Computed values

## intermetallic BaCaZn [#107]
DFT (r2SCAN) results
length of lattice vector a: 3.916 Å
unit cell dimension c: 14.16 Å
ρ: 3.713 g/cm3
average nearest-neighbor distance: 3.283 Å

## intermetallic Ta₃Au₂ [#139]
DFT (r2SCAN) results
length of lattice vector a: 3.380 Å
unit cell dimension c: 15.37 Å
ρ: 17.72 g/cm3
average nearest-neighbor distance: 2.828 Å

## LiCa₂NTe [#123]
DFT (r2SCAN) results
length of lattice vector a: 4.888 Å
unit cell dimension c: 4.269 Å
ρ: 3.724 g/cm3
average nearest-neighbor distance: 2.480 Å

## ScHf2B6 [P6/mmm]
DFT (r2SCAN) results
length of lattice vector a: 5.435 Å
unit cell dimension c: 3.486 Å
ρ: 8.693 g/cm3
average nearest-neighbor distance: 2.046 Å

## Ba₂InO₄ (barium indium oxide) [#139]
DFT (r2SCAN) results
length of lattice vector a: 4.223 Å
unit cell dimension c: 13.27 Å
ρ: 6.365 g/cm3
average nearest-neighbor distance: 2.255 Å

## In3Ga2As4Sb [R3m], at 4.5 GPa
DFT (r2SCAN) results
length of lattice vector a: 4.160 Å
unit cell dimension c: 51.41 Å
ρ: 5.854 g/cm3
average nearest-neighbor distance: 2.504 Å
minimum first-shell coordination distance d_min of In: 2.566 Å
d_max from In to its first coordination shell: 2.755 Å

## Cs₂MgI₂Cl₂ [#139]
DFT (r2SCAN) results
length of lattice vector a: 5.316 Å
unit cell dimension c: 18.55 Å
ρ: 3.895 g/cm3
average nearest-neighbor distance: 2.994 Å
minimum first-shell coordination distance d_min of Cl: 2.658 Å
d_max from Cl to its first coordination shell: 2.658 Å

## AuIn₃As₂Te₂ [#115]
DFT (r2SCAN) results
length of lattice vector a: 4.423 Å
unit cell dimension c: 12.64 Å
ρ: 6.355 g/cm3
average nearest-neighbor distance: 2.686 Å
minimum first-shell coordination distance d_min of In: 2.662 Å
d_max from In to its first coordination shell: 2.824 Å

## MgHgZn₂Se₄ (magnesium mercury zinc selenide) [#121]
DFT (r2SCAN) results
length of lattice vector a: 5.819 Å
unit cell dimension c: 11.89 Å
ρ: 5.541 g/cm3
average nearest-neighbor distance: 2.505 Å

## Si₇C [#115], under biaxial strain of +1% in the (001) plane
DFT (r2SCAN) results
length of lattice vector a: 3.686 Å
unit cell dimension c: 10.35 Å
ρ: 2.463 g/cm3
average nearest-neighbor distance: 2.228 Å
minimum first-shell coordination distance d_min of Si: 2.089 Å
d_max from Si to its first coordination shell: 2.314 Å

## InAlN₂ (indium aluminum nitride) [#166], at 12 GPa
DFT (r2SCAN) results
length of lattice vector a: 3.026 Å
unit cell dimension c: 15.05 Å
ρ: 7.087 g/cm3
average nearest-neighbor distance: 2.106 Å
minimum first-shell coordination distance d_min of Al: 2.056 Å
d_max from Al to its first coordination shell: 2.056 Å

## AlBN₂ [#8], under biaxial strain of +0.5% in the (100) plane
r2SCAN+rVV10 results
length of lattice vector a: 5.628 Å
cell parameter along the b axis: 2.724 Å
unit cell dimension c: 4.837 Å
ρ: 3.041 g/cm3
average nearest-neighbor distance: 1.588 Å
minimum first-shell coordination distance d_min of B: 1.498 Å

## HgBr₂ (mercury bromide) [#36]
r2SCAN+D3(BJ) results
length of lattice vector a: 4.508 Å
cell parameter along the b axis: 6.864 Å
unit cell dimension c: 12.54 Å
ρ: 6.171 g/cm3
average nearest-neighbor distance: 2.488 Å
average distance between each Br atom and its closest neighbour: 2.488 Å
measured: a = 4.628, b = 6.802, c = 12.476 Å (diffraction, on the paper's own axes), density 6.05 g/cm³ (rhombic)

## K2PtCl4 [P4/mmm]
DFT (r2SCAN) results
length of lattice vector a: 7.017 Å
unit cell dimension c: 4.125 Å
ρ: 3.394 g/cm3
average nearest-neighbor distance: 2.577 Å
measured: a = 6.981, c = 4.105 Å (single crystal, 120 K, X-ray diffraction), density 3.382 g/cm³ (tetragonal)

## HfSn₂Se₆ (hafnium tin selenide) [#148]
r2SCAN+D3(BJ) results
length of lattice vector a: 6.610 Å
unit cell dimension c: 18.81 Å
ρ: 6.227 g/cm3
average nearest-neighbor distance: 2.700 Å
mean interatomic distance between tin and its 6 nearest neighbouring atoms: 2.708 Å

## LaY₂LuO₆ (lanthanum yttrium lutetium oxide) [#156]
hybrid DFT (HSE06) results
length of lattice vector a: 3.703 Å
unit cell dimension c: 11.79 Å
ρ: 6.969 g/cm3
average nearest-neighbor distance: 2.296 Å

## Ni₄TeS₃ [#6], +1.5% [100] uniaxial strain
r2SCAN+rVV10 results
length of lattice vector a: 6.354 Å
cell parameter along the b axis: 3.603 Å
unit cell dimension c: 6.387 Å
ρ: 5.543 g/cm3
average nearest-neighbor distance: 2.204 Å
minimum first-shell coordination distance d_min of Te: 2.447 Å

## Si₄CGe₃ [#38]
DFT (r2SCAN) results
length of lattice vector a: 3.745 Å
cell parameter along the b axis: 7.441 Å
unit cell dimension c: 10.59 Å
ρ: 3.851 g/cm3
average nearest-neighbor distance: 2.164 Å
minimum first-shell coordination distance d_min of Si: 1.973 Å

## Na₂LaBiTeS₃ [#6], +1% [001] uniaxial strain
DFT (r2SCAN) results
length of lattice vector a: 7.329 Å
cell parameter along the b axis: 4.229 Å
unit cell dimension c: 7.483 Å
ρ: 4.736 g/cm3
average nearest-neighbor distance: 2.877 Å
minimum first-shell coordination distance d_min of Bi: 2.810 Å

## ScGeSe₃ [#36], under biaxial strain of -0.5% in the (010) plane
r2SCAN+rVV10 results
length of lattice vector a: 3.759 Å
cell parameter along the b axis: 18.99 Å
unit cell dimension c: 6.666 Å
ρ: 4.948 g/cm3
average nearest-neighbor distance: 2.560 Å
minimum first-shell coordination distance d_min of Se: 2.475 Å

## intermetallic Hf₂GaAl₃ [#166]
DFT (r2SCAN) results
length of lattice vector a: 5.250 Å
unit cell dimension c: 12.73 Å
ρ: 8.324 g/cm3
average nearest-neighbor distance: 2.758 Å

## Be₂Zn₃Se₄Te [#160], under biaxial strain of -2% in the (11-20) plane
hybrid DFT (HSE06) results
length of lattice vector a: 3.901 Å
unit cell dimension c: 47.50 Å
ρ: 5.148 g/cm3
average nearest-neighbor distance: 2.348 Å
minimum first-shell coordination distance d_min of Be: 2.191 Å
d_max from Be to its first coordination shell: 2.419 Å

## SrCoCu₂O₄ (strontium cobalt copper oxide) [#123]
DFT (PBEsol) results
length of lattice vector a: 5.455 Å
unit cell dimension c: 3.482 Å
ρ: 5.413 g/cm3
average nearest-neighbor distance: 1.971 Å

## intermetallic HfZrPt₂Ga₄ [#38], at 12 GPa
DFT (r2SCAN) results
length of lattice vector a: 6.222 Å
cell parameter along the b axis: 4.162 Å
unit cell dimension c: 9.644 Å
ρ: 12.48 g/cm3
average nearest-neighbor distance: 2.536 Å
minimum first-shell coordination distance d_min of Zr: 2.763 Å